Calculated properties

[SevenNet-l3i5 (machine-learned potential)] ErScO2 [R-3m]: E_form = -2.92 eV/atom
[HSE06] monoclinic IrSnTe4 [C2/m]: volume per atom = 28.0 A^3/atom
[HSE06] tetragonal Cs2SrCaI2Br4 [I4/mmm], at the lattice parameters of Cs2SrMnI2Br4: computed minimum direct energy gap = 5.321 eV
[HISS+SOC] tetragonal WPt2Cu [P4/mmm]: B0 = 248 GPa
[Stillinger-Weber (force field)] CdHgSeTe [Pm], -1.6% uniaxial strain along [001]: strain energy = 1.283 meV/atom, uniaxial normal stress (compression negative) = -0.818 GPa
[PET-MAD-S 1.6 (machine-learned potential)] monoclinic Ba4Cu2AsP [P2/m]: B0 = 24 GPa
[PBEsol] B11 TiAg, +0.8% [110] uniaxial strain: volume per atom = 16.6 A^3/atom [experimental value: unstrained TiAg (P4/mmm): volume = 17.17 Å³/atom (diffraction)]
[PBEsol] triclinic SiGeN2O [P1], biaxially strained by +0.75% in the (001) plane: wavenumber of the lowest-lying optical phonon at the Brillouin zone centre (negative if imaginary) = 141.6 1/cm
[PET-OMAD-S (machine-learned potential)] Ge7Si9 [R3m]: κl,avg (300 K) = 30.58 W/m·K, 300 K lattice thermal conductivity (LTC) transverse to the c axis = 36.88 W/m·K, c-axis κ_lat at 300 K = 17.98 W/m·K, isotopically pure lattice thermal conductivity κ_pure at 300 K, averaged over x, y and z = 33.72 W/m·K
[MACE-MPA-0 (machine-learned potential)] tetragonal BaGaAlSe4 [P4/nbm]: volume per atom = 30.1 A^3/atom
[r2SCAN] orthorhombic Na2BrCl [Cmmm]: average high-frequency dielectric constant = 2.092, n_avg (long-wavelength limit, mean over directions) = 1.446
[PBEsol] monoclinic In2Ga2PSbAsN [Pm]: modulus of rigidity (Hill average) = 28.13 GPa, Young's modulus (Voigt–Reuss–Hill average) = 74.17 GPa, max. Γ phonon freq. (computed cell) = 491.5 1/cm, ΔE_mix vs. Pm In2Ga2PSbAs2 and Pm In2Ga2PSbN2 = 41.42 meV/atom, Poisson's ratio from the Hill-averaged bulk and shear moduli = 0.318, empirically predicted hardness HV = 4.247 GPa
[HISS] tetragonal Zn2CdAl2 [I4/mmm]: volume per atom = 18.3 A^3/atom
[GAM] tetragonal Ta3Tl [P4/mmm]: volume per atom = 19.3 A^3/atom
[HSE06] tetragonal MnAl [P4/mmm] (remark: doubtful): volume per atom = 14.9 A^3/atom
[PBEsol] orthorhombic Ca2Cd2AsS2Cl [Imm2], at the lattice parameters of Ca2Mg2AsS2Cl: computed E_gap = 0.87 eV